bcc Fe (Im-3m); PBE0; cell volume per atom 12 Å³ per atom; vs measured: volume = 11.64 Å³/atom (10 K, diffraction)
Fe7C3 (Pnma); r2SCAN+D4; lattice parameter along the a axis 4.489 angstrom; b-axis length 6.841 angstrom; unit-cell parameter c 11.788 angstrom; vs measured: a = 4.537, b = 6.892, c = 11.913 Å (diffraction, on the paper's own axes)
Tl$_2$CdSnSe$_4$ (thallium cadmium tin selenide) (I$\bar{4}$2m, No. 121), at the r2SCAN+rVV10 geometry; G0W0 from r2SCAN; computed VBM–CBM gap 1.6 eV; vs measured: band gap = 1.39 eV (optical)
BaSrTi2O6 (Fm-3m); SCAN; cell volume per atom 12 Å³ per atom
orthorhombic silicon monophosphide (Cmc2$_1$, No. 36); r2SCAN-L; lattice parameter along the a axis 3.518 angstrom; b-axis length 20.531 angstrom; unit-cell parameter c 14.353 angstrom; vs measured: a = 3.526, b = 20.563, c = 13.666 Å (293 K, diffraction, on the paper's own axes)
FeB-type YPt; RPBE; E$_f$ -1.3 eV atom⁻¹; vs measured: formation enthalpy = -208 kJ/mol (powder, direct synthesis calorimetry at 1473 K)
Mg7Si4O14(OH)2 (C2); vdW-DF-cx (remark: in the model cell's axes, which needn't be the real crystal's); elastic constant C$_{11}$ 247 GPa; elastic constant C$_{12}$ 63.2 GPa; elastic constant C$_{13}$ 84.9 GPa; elastic constant C$_{33}$ 269 GPa; elastic constant C$_{44}$ 86.1 GPa; elastic constant C$_{66}$ 80.4 GPa
PbFeO(BO$_3$) (Pnma, No. 62); optB86b-vdW (remark: in its own antiferromagnetic order); net magnetization 0.0 Bohr magnetons per atom
L12 FePd$_3$ (Pm$\bar{3}$m, No. 221); r2SCAN+D4; cell volume per atom 14 Å³ per atom
h-lutetium manganite (P6$_3$cm, No. 185); r2SCAN+D3; cell volume per atom 12 Å³ per atom; vs measured: volume = 11.96 Å³/atom (293 K, diffraction)
Ruddlesden-Popper distrontium titanate (I4/mmm, No. 139); PBE (remark: the highest of several in any direction); ω$_{LO}$(Γ) 688 cm-1
huntite-type gadolinium ferroborate; LAK; lattice parameter along the a axis 9.610 angstrom; unit-cell parameter c 7.674 angstrom; vs measured: a = 9.52, c = 7.544 Å (trigonal huntite type, single crystal, 293 K, hexagonal setting, single-crystal X-ray diffraction)
c-boron monoarsenide; r2SCAN+D3; high-frequency dielectric constant ε$_∞$ 9.27
CaB3O3(OH)5·4H2O (P21/c); r2SCAN+D3; bulk elastic modulus 33 GPa
TiMn2 (P63/mmc); r2SCAN+D3; E$_f$ -0.1 eV atom⁻¹; vs measured: formation enthalpy = -87 kJ/mol (give or take 0.023, at 298 K, by drop calorimetry)
B19 TiPd (Pmma, No. 51); vdW-DF-cx; lattice parameter along the a axis 4.538 angstrom; b-axis length 2.760 angstrom; unit-cell parameter c 4.840 angstrom; vs measured: a = 4.56 Å (powder, X-ray diffraction, on the paper's own axes)
Tl$_2$BiP$_2$S$_7$ (C2/c, No. 15); PBE0; E$_f$ -0.4 eV atom⁻¹
CrB-type NbB (Cmcm); rev-vdW-DF2; cell volume per atom 11 Å³ per atom; vs measured: volume = 11.39 Å³/atom (diffraction)
bertrandite (Be$_4$Si$_2$O$_7$(OH)$_2$); BEEF-vdW; cell volume per atom 9 Å³ per atom; vs measured: volume = 8.94 Å³/atom (diffraction)
Ti$_2$InC (titanium indium carbide) (P6$_3$/mmc, No. 194); HSEsol; effective isotropic shear modulus μ 119 GPa; Young's modulus of a randomly oriented polycrystal 282 GPa; effective isotropic Poisson ratio 0.191; elastic constant C$_{11}$ 340 GPa; elastic constant C$_{12}$ 77.8 GPa; elastic constant C$_{13}$ 62.0 GPa
monoclinic copper germanium sulphide; HSE06; E$_f$ -0.4 eV atom⁻¹; vs measured: formation enthalpy = -214 kJ/mol (by electromotive force measurements)
Ba6BiB3S12 (P21/c); r2SCAN+rVV10; atomization energy per atom 4.93 eV atom⁻¹
MoPt2-type VPt2 (Immm); HSE06; local spin moment on V 1.63 μ_B
jadarite NaLiHSiB$_3$O$_8$; r2SCAN; bulk elastic modulus 59 GPa